Calculations on Sr2GaTaO6 (C2/m) with r2SCAN yield a mean atomic volume of 12.3 Å³/atom. When Sr2GaTaO6 (I4/m) is measured, the volume is 12.27 Å³/atom (298 K, diffraction).

Calculations on Lu3CoNi2 (P4/mmm) with MACE-MPA-0 (machine-learned potential) yield a highest Γ-point phonon frequency of the simulation cell of 149.2 1/cm.

Calculations on NbO₆Pb₂Y (#12) with SevenNet-0 (machine-learned potential) yield a mean atomic volume of 14.9 Å³/atom.

With WC, we obtain for ordered Hf₀.₇₅Ti₀.₂₅Ir (#44) an average DOS within approximately ±0.2 eV of the Fermi level of 0.692 states/eV per atom.

Calculations on ordered Rb₀.₅Cs₀.₂₅K₀.₂₅AgS (#12) with DSH yield a computed lowest direct bandgap of 2.045 eV.

Calculations on Ni₅Ta (#189) ([0001] axis strained uniaxially by -3%) with PBEsol (remark: doubtful: the average over energy may be far from the value at the Fermi level itself, and can even change the other way) yield an average DOS within approximately ±0.2 eV of the Fermi level of 0.735 states/eV per atom.

Calculations on ordered MgScMo₀.₅W₀.₅O₄ (#12) ([010] axis strained uniaxially by +0.75%) with r2SCAN+D3(BJ)-ATM (remark: not the ground state) yield a highest spin moment of any atom of 1.605 μB.

With LDA, we obtain for AsCuGa₂Te₂ (#119) an enthalpy of formation of -0.26 eV atom⁻¹.

Calculations on Ag3Sb (Pmmn) with PBEsol+D3(BJ) yield an average DOS within approximately ±0.2 eV of the Fermi level of 0.235 states/eV per atom.

With LDA, we obtain for As₃BrZn₂ (#15) (remark: without LO-TO splitting) an ω_max(Γ) of 291 1/cm.

With r2SCAN+D3(BJ), we obtain for S₂Se₄Zr₃ (#156) an effective mass of electrons of 0.56 m₀.

With PBEsol, we obtain for Ni4GeSi (P4/mmm) an average DOS within approximately ±0.2 eV of the Fermi level of 0.364 states/eV per atom.

With OFR2, we obtain for AgF₆Sn (#2) (+3% (001) biaxial strain) an average DOS within approximately ±0.2 eV of the Fermi level of 0.619 states/eV per atom.

Calculations on In₃LiSb₂Te₂ (#115) with r2SCAN+SOC yield an enthalpy of formation of -0.51 eV atom⁻¹.

Calculations on Ta3NbAs4Se4 (Pm) with HSE03 yield an average DOS within approximately ±0.4 eV of the Fermi level of 0.419 states/eV per atom.

Calculations on InRu₃Si₂ (#123) with PET-MAD-S 1.6 (machine-learned potential) yield an enthalpy of formation of -0.48 eV atom⁻¹.

Calculations on Al₂Fe₃Pb (#187) with PBEsol (remark: without LO-TO splitting) yield an ω_max(Γ) of 356 1/cm.

Calculations on Be₆S₂Se₅Zn (#160) with HSE06 yield an enthalpy of formation of -0.95 eV atom⁻¹.

With HISS, we obtain for InRhRuSn (#216) an elastic constant C44 of 68.70 GPa, a Poisson's ratio (Hill) of 0.344, an aggregate compressional wave velocity VP of 5.043 km s⁻¹, a transverse sound velocity vt of the polycrystalline aggregate of 2.457 km s⁻¹ and a Debye temperature ΘD from the average sound velocity of 325.9 K.

With r2SCAN, we obtain for ordered In₀.₇₅Al₀.₂₅Sb₀.₇₅As₀.₂₅ (#8) ([100] axis strained uniaxially by -1%) a largest As–ligand distance in the first coordination shell of 2.678 Å and a strain averaged over the two transverse directions of 0.265 %.

Calculations on ordered In₀.₇₅Al₀.₂₅P₀.₂₅As₀.₇₅ (#160) with PET-OMAD-S (machine-learned potential) (remark: without LO-TO splitting) yield an ω_max(Γ) of 351 1/cm.

With r2SCAN, we obtain for CdCu₂SeSiTe₃ (#8) ([100] axis strained uniaxially by -1%) a wavenumber of the lowest-lying optical phonon at the Brillouin zone centre (negative if imaginary) of 45.06 1/cm.

Calculations on ordered Hf₁.₅Zr₀.₅NS (#156) (at the lattice parameters of Hf₃ZrC₂S₂) with r2SCAN yield a mean NN distance of 2.372 Å and a mean N-site bond distance (CN = 6) of 2.281 Å.

With PET-OMat-S (machine-learned potential), we obtain for Au₂CdI₄ (#111) a mean atomic volume of 38.9 Å³/atom.

With GW (G₀W₀@HSE06), we obtain for CaGeO₃ perovskite (#62) (-2.25% (100) biaxial strain) a computed band gap of 5.40 eV.

Calculations on AsCaP₃Pd₂ (#44) (+1.2% (001) biaxial strain) with PBEsol yield a mean atomic volume of 19.8 Å³/atom.

Calculations on In₂O₃ (#12) with r2SCAN yield a wavenumber of the lowest-lying optical phonon at the Brillouin zone centre (negative if imaginary) of 67.15 1/cm.

With HISS, we obtain for BeS₂Se₂Zn₃ (#6) a mean atomic volume of 19.7 Å³/atom.

Calculations on ordered Sr₁.₅Ca₀.₅SO (#65) with r2SCAN yield a computed band gap of 2.64 eV.

Calculations on BiHf₂NaO₆ (#44) (uniaxially strained by +2% along [001], zero transverse strain) with evGW0@PBEsol yield a computed band gap of 4.47 eV.

With PET-OMat-S (machine-learned potential), we obtain for Mn₂P (#140) (remark: without LO-TO splitting) an ω_max(Γ) of 493 1/cm.

With r2SCAN, we obtain for Ag₃Mg₂Sr (#191) a lattice constant a of 5.944 Å, a lattice constant c of 4.466 Å, a mass per unit volume of 5.588 g/cm^3 and a mean NN distance of 2.919 Å.